Simulation summary

Cu7O6 (space group R-3m) | r²SCAN | volume per atom 12.8 Å³ per atom
Rb₂SnO₂ (space group P2₁2₁2₁) | GGA-PBE | volume per atom 25.9 Å³ per atom [experimental value: volume = 24.10 Å³/atom (diffraction)]